DFT results

Crystal	Space group	Case	experimental value	Functional	Volume [Å³/atom]
trigonal Sr2TeBr2	P-3m1	-	-	r²SCAN+rVV10	35.0
trigonal Au3CsS2	P-3m1	-	volume = 28.11 Å³/atom (diffraction)	r²SCAN+rVV10	27.8
rhombohedral Cu9Mg2Ba	R-3m	-	-	r2SCAN	15.2
monoclinic HfPb3O8	P2/c	-	-	r2SCAN	13.3
hexagonal In2BP3O12	P63/m	-	volume = 12.42 Å³/atom (293 K, diffraction)	r2SCAN	12.6
Sc2MoAl3	R-3m	-	-	r2SCAN	18.1
tetragonal GaN	P42/mnm	-	GaN (P63mc): volume = 11.52 Å³/atom (diffraction)	r2SCAN	11.9
hexagonal Hf2FeN4	P63/mmc	spin-paired calculation	-	r2SCAN	11.2
orthorhombic Zr8Ge8Sb2AsTe5	Pmm2	-	-	r2SCAN	22.2
trigonal Nb3Li2O6	P-31m	-	-	r2SCAN	10.6
rhombohedral InNaSeS	R3m	-	-	r2SCAN	22.4
orthorhombic Gd3NTe3	Pnma	-	-	r²SCAN+rVV10	27.9
Y4Bi4Sn6RuWO28	P1	-	-	r²SCANh	13.1
rhombohedral Hf2CrN4	R3m	-	-	r2SCAN	11.5
monoclinic MoTiZrO7	P21/c	-	-	r²SCAN+rVV10	11.9
monoclinic Ta4Cu2O11	C2/c	-	-	HSE06	12.2